Ga$_{6}$S$_{3}$Se$_{2}$Te, two-dimensional crystal, uniaxial ε = -0.8% along the shortest lattice translation
functional: PET-OMat-S (machine-learned potential)
energy relative to the unstrained cell: 0.346 meV/atom
uniaxial stress, positive in tension: -0.463 N/m

CdHgS$_{3}$Zn (Imm2), +2.25% [001]/[100] shear strain
functional: Stillinger-Weber (force field)
energy relative to the unstrained cell: 1.076 meV/atom
shear stress: 0.672 GPa

AsGaInSb (Pmm2), biaxially strained by -2.4% in the (001) plane
functional: PET-MAD-S 1.6 (machine-learned potential)
lowest optical phonon at the zone centre (negative if imaginary): 54.75 cm⁻¹

Ge$_{3}$O$_{8}$Sn$_{5}$ (Cm)
functional: rev-vdW-DF2
hole mass (harmonic mean over directions): 1.679 m_e

Mg3Cd3Zn2O8 (Pmm2), -1.5% biaxial strain in the (001) plane
functional: r2SCAN
hole mass (harmonic mean over directions): 1.916 m_e
energy relative to the unstrained cell: 4.553 meV/atom
mean in-plane stress, positive in tension: -4.373 GPa

GaIn$_{3}$S$_{2}$Se$_{2}$ (P3m1), biaxially strained by -1.5% in the (0001) plane
functional: PET-MAD-S 1.6+D3(BJ) (machine-learned potential)
energy relative to the unstrained cell: 3.834 meV/atom
mean in-plane stress, positive in tension: -1.596 GPa

CNZr$_{2}$ (R$\bar{3}$m), biaxially strained by -1.5% in the (0001) plane
functional: PBEsol
density of states within about 0.2 eV of the Fermi level: 0.252 states/eV per atom
mean Fermi velocity: 8.115 10⁵ m/s
energy relative to the unstrained cell: 9.352 meV/atom
mean in-plane stress, positive in tension: -8.215 GPa

alumotantite (aluminum tantalate)
functional: PBE
lattice constant a: 4.511 Å
lattice constant b: 11.39 Å
lattice constant c: 4.805 Å
density: 7.313 g/cm³
mean distance to the nearest neighbour: 1.905 Å
shortest distance from Al to its first shell of neighbours: 1.894 Å
observed: a = 4.473, b = 11.308, c = 4.775 Å (diffraction, on the paper's own axes), density 7.47 g/cm³ (alumotantite)

Hf$_{2}$N$_{2}$O (C2/c), biaxially strained by -3% in the (001) plane
functional: PBEsol
calculated band gap: 1.99 eV

SnTi$_{3}$ (Pm$\bar{3}$m)
functional: PBE
density of states within about 0.2 eV of the Fermi level: 1.424 states/eV per atom
mean Fermi velocity: 1.841 10⁵ m/s
shear modulus (Hill average): 37.87 GPa
Young's modulus (Hill average): 102.2 GPa
elastic constant C11: 126.3 GPa
elastic constant C12: 107.2 GPa

cadmium telluride (CdTe), biaxially strained by +0.75% in the (001) plane
functional: LDA
volume: 33.7 Å³/atom
observed: unstrained CdTe (F-43m): volume 34.01 Å³/atom (diffraction)

Ge9C (Cm)
functional: WC
density of states within about 0.2 eV of the Fermi level: 0.067 states/eV per atom

wurtzite zinc sulphide, biaxially strained by -1.2% in the (0001) plane
functional: Stillinger-Weber (force field)
energy relative to the unstrained cell: 2.054 meV/atom
mean in-plane stress, positive in tension: -1.514 GPa

lutetium tantalate (LuTaO$_{4}$) (P2/c), under uniaxial strain of +0.75% in the [100] direction
functional: PBE
remark: doubtful: this method may have relaxed the cell to another structure than the given one
longest distance from O to its first shell of neighbours: 2.192 Å

Br$_{2}$I$_{2}$InLi (P2/m), biaxially strained by +2% in the (100) plane
functional: HSE06@PBE
calculated smallest direct gap: 2.616 eV

AgBiLi$_{2}$ (F$\bar{4}$3m)
functional: PBEsol
energy of formation: -0.38 eV/atom

cadmium tin phosphide (CdSnP$_{2}$) (P3m1), under uniaxial strain of +0.5% in the [11$\bar{2}$0] direction
functional: PBE
volume: 26.6 Å³/atom

AlGaInO$_{6}$Sc (Cm), biaxially strained by +1.2% in the (001) plane
functional: PBE
hole mass (harmonic mean over directions): 2.753 m_e

MoCrNi2 (P4/mmm), -2.4% biaxial strain in the (001) plane
functional: PBE
remark: doubtful
strain normal to the (001) plane: 2.465 %

high-temperature clinoenstatite (magnesium metasilicate) (C2/c), under uniaxial strain of +2% in the [010] direction
functional: HSE06@PBE
calculated band gap: 6.46 eV
observed: unstrained MgSiO3 (enstatite, Pbca): band gap 8.8 eV (300 K, normal-incidence specular reflectance)

Ca$_{2}$FeO$_{6}$Ta (I4/m)
functional: PET-OMat-S (machine-learned potential)
remark: not the ground state
volume: 11.7 Å³/atom

cubic perovskite PZO
functional: PET-OMAD-S (machine-learned potential)
longitudinal speed of sound in a polycrystal: 5.672 km/s
transverse speed of sound in a polycrystal: 3.064 km/s
elastic Debye temperature: 420.6 K

Ge$_{2}$N$_{4}$Si (P2$_{1}$/m), +3% biaxial strain in (001), no Poisson relaxation
functional: PBE
calculated smallest direct gap: 2.125 eV

face-centered cubic cobalt
functional: r2SCAN
volume: 10.8 Å³/atom
observed: volume 11.13 Å³/atom (diffraction)

HfO$_{4}$Sn (Pmmn), 8 GPa
functional: PBEsol
volume: 10.7 Å³/atom

S$_{2}$SeTeV$_{2}$ (P3m1)
functional: PBE+D3(BJ)
net moment: 0.27 μB/atom

MoS$_{4}$Se$_{2}$W$_{2}$, two-dimensional crystal, both in-plane lattice constants changed by +3%
functional: Stillinger-Weber (force field)
energy relative to the unstrained cell: 22.29 meV/atom
mean in-plane stress, positive in tension: 3.782 N/m

In$_{3}$N$_{7}$Sc$_{4}$ (C2/m)
functional: PBEsol
remark: without LO-TO splitting
top optical phonon: 603 cm-1

BiSbSe$_{3}$ (Pnma)
functional: HSE06@PBE
calculated smallest direct gap: 1.250 eV

cubic vanadium nitride
functional: MS2
volume: 8.6 Å³/atom
observed: volume 8.77 Å³/atom (diffraction)

O$_{2}$PbSTi (P4/mmm), 7.5 GPa
functional: HSE06
calculated band gap: 0.51 eV

S$_{3}$Se$_{4}$TeW$_{4}$ (Cm)
functional: PET-OMAD-S+D3(BJ) (machine-learned potential)
bulk modulus: 74 GPa